DFT results

[r2SCAN+D4] Y2CF2 (P-3m1, trigonal): heat of formation = -2.73 eV per atom
[phonons alone in PBEsol, at 300 K] CaOs2Si2 (I4/mmm, tetragonal): electron mean free path at 300 K = 8.3 nm
[r2SCAN+rVV10] Li2ZnTe2 (Ibam, orthorhombic): density = 4.69 g cm⁻³, cohesive energy = 2.81 eV per atom
[r2SCAN+rVV10] YAl3C3 (P63/mmc): effective mass of electrons = 0.32 m₀
[r2SCAN+rVV10] Ge3Br2Cl4 (P-1, triclinic) (remark: without LO-TO splitting): highest-frequency Γ mode without LO–TO splitting = 272 cm^-1
[r2SCAN, from the Fermi surface] W3NiP2 (P2_1/m, monoclinic): ⟨ω_p⟩ = 3.16 eV
[r2SCAN+rVV10 with independent particles and HSE06's gap] Ba4LaSbTe4 (I4/mmm, tetragonal): IPA optical dielectric constant = 7.57, polarization-dependent absorption edge shift = 0.88 eV, maximum theoretical power conversion efficiency (PCE) of a solar absorber layer 500 nm thick = 22.1 %, optical absorption coefficient α at 589 nm = 9.59 per μm
[r2SCAN meta-GGA] MgNH (P4/nmm): average volume per atom = 11.3 Å³ per atom [experimental value: MgNH (P6/m): volume = 11.87 Å³/atom (300 K, diffraction)]
[r2SCAN+rVV10] PbCuScS3 (Cmcm, orthorhombic): lowest optical phonon frequency at Γ = 22 cm^-1, highest zone-centre vibrational frequency including the LO shift = 335 cm^-1
[r2SCAN meta-GGA] hexagonal manganese monoarsenide: density = 6.21 g cm⁻³, energy relative to the most stable decomposition products = -72 meV/atom, cohesive energy = 3.50 eV per atom, DOS at E_F = 0.40 per eV per atom [experimental value: density = 6.18 g/cm³]
[r2SCAN meta-GGA] RbAlTiO4 (Cm, monoclinic): magnetic moment per atom = 0.00 Bohr magnetons per atom
[r2SCAN+D4] zirconium(IV) chloride (Imma, orthorhombic): ε(0) = 12.5
[r2SCAN+rVV10] RbHg2SbBr2 (Amm2, orthorhombic): density = 5.81 g cm⁻³, cohesive energy = 2.08 eV per atom
[r2SCAN meta-GGA] NiP2 (R-3): heat of formation = -0.16 eV per atom [experimental value: NiP2 (C2/c): formation enthalpy = -0.4457 eV/atom (powder, thermochemical tables)]
[PBE0] LiTaSiO5 (Cc, monoclinic): heat of formation = -2.88 eV per atom
[r2SCAN+rVV10] Mn3GeS4 (Pm-3m, cubic): magnetic moment per atom = 0.00 Bohr magnetons per atom